compound  space group  system  functional  remark  result  experiment
Ba2TlNbO6  R-3  +1.6% uniaxial strain along [0001]  TASK  doubtful  hole mass (harmonic mean over directions) 0.692 m_e  -
monoclinic C3H5AuClN  P21/m  at a pressure of 0.5 GPa  evGW0@r²SCAN  -  calculated band gap 5.87 eV  -
orthorhombic Sb2O2Se  Immm  at a pressure of 1.5 GPa  PET-OMAD-S (machine-learned potential)  -  volume 20.0 Å³ per atom  -
Pd5Ni4  Immm  +1% uniaxial strain along [100]  r²SCAN  -  volume 13.3 Å³ per atom  -
rhombohedral B4Al3NAs6  R3m  -  r²SCAN  -  density of states within about 0.4 eV of the Fermi level 0.064 states/eV per atom  -
Sr2CdGeN  P21/m  -2% biaxial strain in the (001) plane  HSE  -  volume 24.5 Å³ per atom  -
trigonal Ir3NiGa2  P-3m1  -  PET-OMat-S (machine-learned potential)  -  shear modulus (Hill average) 93.11 GPa; Young's modulus (Hill average) 246.0 GPa; elastic constant C11 373.8 GPa; elastic constant C12 172.9 GPa; elastic constant C13 144.0 GPa; elastic constant C33 392.2 GPa  -
trigonal TiZrVS6  P3m1  -  LDA  -  net moment 0.11 μB per atom  -
tetragonal In5P2As3  I-4m2  -0.8% (110) biaxial strain  revPBE0  doubtful: the k-mesh, or the interpolation on it, may be too coarse  calculated band gap 1.28 eV  In5P2As3 (alloy, F-43m): band gap = 0.79 eV (film, 77 K, photoluminescence)
trigonal Mg4Zn2S3Te3  P3m1  at a pressure of 3 GPa  SOGGA  -  mean electron mass 0.21 electron masses  -
AlGeTe3  P21/m  -  r²SCAN  -  density of states within about 0.2 eV of the Fermi level 0.368 states/eV per atom  -
In2Ga2SSe5  Cm  -  rev-vdW-DF2  -  lattice constant a 19.95 Å; lattice constant b 3.760 Å; lattice constant c 6.879 Å; density 5.446 g/cm³; mean distance to the nearest neighbour 2.559 Å; β of the conventional cell 109.8 °  -
Cd4Hg4Se7Te  Pmm2  -  r²SCAN  doubtful: it includes the strain energy of another functional's geometry  energy of formation -0.47 eV per atom  -
Ir2CoAl4  P4/mmm  -  WC  -  net moment 0.07 μB per atom  -
monoclinic Ag2SbGaTe4  C2  -  PET-OMat-S (machine-learned potential)  without LO-TO splitting  top optical phonon 174 cm⁻¹  -
monoclinic CsRbAg6Te4  C2/m  uniaxial strain ∥ [001]: +0.8%  LDA  doubtful: the result may have an error that comes from the set-up or the analysis  hole mass (harmonic mean over directions) 0.582 m_e  -